{"compound": "Bi2Sb4Se2Te7", "space_group": "#8", "system": "I-on-Te substitution (site 6 of 7), 7.14% I doping", "method": "PBE+D3(BJ)", "calculated largest gap near EF [eV]": 0.388, "calculated energy separation between the highest filled and lowest empty states [eV]": 0.000}
{"compound": "xenotime YPO4", "space_group": "I41/amd", "system": "N substituting for O, 1 in 24", "method": "PBEsol", "calculated largest gap near EF [eV]": 4.625, "calculated energy separation between the highest filled and lowest empty states [eV]": 0.439, "experiment": "undoped YPO4 (I41/amd): band gap = 8.1 eV"}
{"compound": "rhombohedral NaNbO3", "space_group": "#161", "system": "N-on-O substitution, 16.7% N doping", "method": "PBE", "calculated largest gap near EF [eV]": 1.012, "calculated energy separation between the highest filled and lowest empty states [eV]": 0.000, "experiment": "undoped NaNbO3 (Pbcm): band gap = 3.48 eV"}
{"compound": "Sr4Se3S", "space_group": "Pm-3m", "system": "neutral S-on-Se antisite, 32-atom cell", "method": "r²SCAN+rVV10", "calculated largest gap near EF [eV]": 2.682, "calculated energy separation between the highest filled and lowest empty states [eV]": 2.682}
{"compound": "tetragonal BaTiO3", "system": "neutral vacant O site (next to 1 Ti), supercell of 30 atoms", "method": "HSEsol", "calculated largest gap near EF [eV]": 2.958, "calculated energy separation between the highest filled and lowest empty states [eV]": 0.000, "maximum local spin moment [μB]": 0.195, "experiment": "undoped BaTiO3 (tetragonal, P4mm): band gap = 3.2 eV (approximate)"}
{"compound": "ordered Na0.6K0.4F", "space_group": "#166", "system": "neutral H in an interstitial position, supercell of 30 atoms", "method": "PBE0@PBE", "calculated largest gap near EF [eV]": 5.228, "calculated energy separation between the highest filled and lowest empty states [eV]": 5.228, "M_tot per cell [μB]": 1, "maximum local spin moment [μB]": 0.252}
{"compound": "Bi3SbSTe5", "space_group": "#1", "system": "neutral O in an interstitial position, supercell of 30 atoms", "method": "HSE06+D3(BJ)", "calculated largest gap near EF [eV]": 0.627, "calculated energy separation between the highest filled and lowest empty states [eV]": 0.627}
{"compound": "KTaO3", "space_group": "#221", "system": "neutral vacant Ta site, supercell of 40 atoms", "method": "r²SCAN0", "remark": "doubtful: the moment doesn't fit the electron count, so bands are partly filled on this k-mesh", "calculated largest gap near EF [eV]": 1.173, "calculated energy separation between the highest filled and lowest empty states [eV]": 0.000, "M_tot per cell [μB]": 4, "maximum local spin moment [μB]": 0.499, "experiment": "undoped KTaO3 (perovskite, Pm-3m): band gap = 3.6 eV"}
{"compound": "gamma-Ba4Ta2O9", "space_group": "#176", "system": "neutral vacant Ba site (site 3 of 3), supercell of 30 atoms", "method": "PBE", "calculated largest gap near EF [eV]": 4.258, "calculated energy separation between the highest filled and lowest empty states [eV]": 0.096}
{"compound": "HfWO5", "space_group": "Pmc21", "system": "P substituting for O (site 1 of 5), 5% P", "method": "PBEsol", "calculated largest gap near EF [eV]": 1.061, "calculated energy separation between the highest filled and lowest empty states [eV]": 1.061}
{"compound": "CuInGeSe4", "space_group": "#82", "system": "neutral vacant In site, supercell of 35 atoms", "method": "LDA", "remark": "doubtful: the moment doesn't fit the electron count, so bands are partly filled on this k-mesh", "calculated largest gap near EF [eV]": 0.677, "calculated energy separation between the highest filled and lowest empty states [eV]": 0.000, "experiment": "undoped CuInGeSe4 (tetragonal): band gap = 1.3 eV"}
{"compound": "Y3Sc2GaN6", "space_group": "#156", "method": "B3LYP", "calculated largest gap near EF [eV]": 1.760, "calculated energy separation between the highest filled and lowest empty states [eV]": 1.760}
{"compound": "ordered Ge0.75Si0.25", "space_group": "#1", "system": "Al-on-Ge substitution (site 1 of 9), 1/18 substitution", "method": "r2SCAN", "calculated largest gap near EF [eV]": 0.440, "calculated energy separation between the highest filled and lowest empty states [eV]": 0.000}
{"compound": "ZnTe", "method": "PBEsol", "calculated largest gap near EF [eV]": 1.271, "calculated energy separation between the highest filled and lowest empty states [eV]": 1.271, "experiment": "band gap = 2.26 eV (298 K)"}
{"compound": "18R-ZnS", "space_group": "R3m", "system": "Cu substituting for Zn (site 6 of 6), 16.7% Cu", "method": "PBEsol", "calculated largest gap near EF [eV]": 1.374, "calculated energy separation between the highest filled and lowest empty states [eV]": 0.000, "experiment": "undoped ZnS (zincblende, F-43m): band gap = 3.85 eV (19 K, measured value quoted from literature)"}
{"compound": "FeMg3S8", "space_group": "R-3", "method": "r2SCAN", "calculated largest gap near EF [eV]": 0.985, "calculated energy separation between the highest filled and lowest empty states [eV]": 0.985}
{"compound": "Cs2SiSe3", "space_group": "#12", "system": "Al-on-Si substitution, 25% Al doping", "method": "HSEsol", "remark": "doubtful: the moment doesn't fit the electron count, so bands are partly filled on this k-mesh", "calculated largest gap near EF [eV]": 2.919, "calculated energy separation between the highest filled and lowest empty states [eV]": 0.000, "M_tot per cell [μB]": 0.503, "maximum local spin moment [μB]": 0.215}
{"compound": "CuAlTi2O6", "space_group": "#146", "system": "neutral Li in an interstitial position, supercell of 40 atoms", "method": "HSE06", "calculated largest gap near EF [eV]": 1.190, "calculated energy separation between the highest filled and lowest empty states [eV]": 0.622, "M_tot per cell [μB]": 1, "maximum local spin moment [μB]": 0.510}
{"compound": "HfO2", "space_group": "#29", "system": "neutral O self-interstitial, supercell of 24 atoms", "method": "SCAN", "calculated largest gap near EF [eV]": 4.083, "calculated energy separation between the highest filled and lowest empty states [eV]": 4.083, "experiment": "undoped HfO2 (phase not stated): band gap = 5.6 eV"}
{"compound": "BaSrIn2O5", "space_group": "Cc", "system": "Pb substituting for Ba, 1 in 4", "method": "PBE", "calculated largest gap near EF [eV]": 1.312, "calculated energy separation between the highest filled and lowest empty states [eV]": 1.312}
{"compound": "MgZnO2", "space_group": "P-4m2", "method": "PBE0@PBE", "calculated largest gap near EF [eV]": 4.423, "calculated energy separation between the highest filled and lowest empty states [eV]": 4.423, "experiment": "Mg0.5Zn0.5O (alloy): band gap = 4.5 eV (film, metastable solid solution)"}
{"compound": "Sc2GaN3", "space_group": "#71", "method": "PBEsol", "calculated largest gap near EF [eV]": 0.801, "calculated energy separation between the highest filled and lowest empty states [eV]": 0.801}
{"compound": "LaAgTa2O7", "space_group": "#119", "system": "Nb-on-Ta substitution, 1/8 substitution", "method": "PBEsol", "remark": "doubtful", "calculated largest gap near EF [eV]": 1.065, "calculated energy separation between the highest filled and lowest empty states [eV]": 1.065}
{"compound": "RbVCl3", "space_group": "#194", "method": "PBEsol", "calculated largest gap near EF [eV]": 0.257, "calculated energy separation between the highest filled and lowest empty states [eV]": 0.257}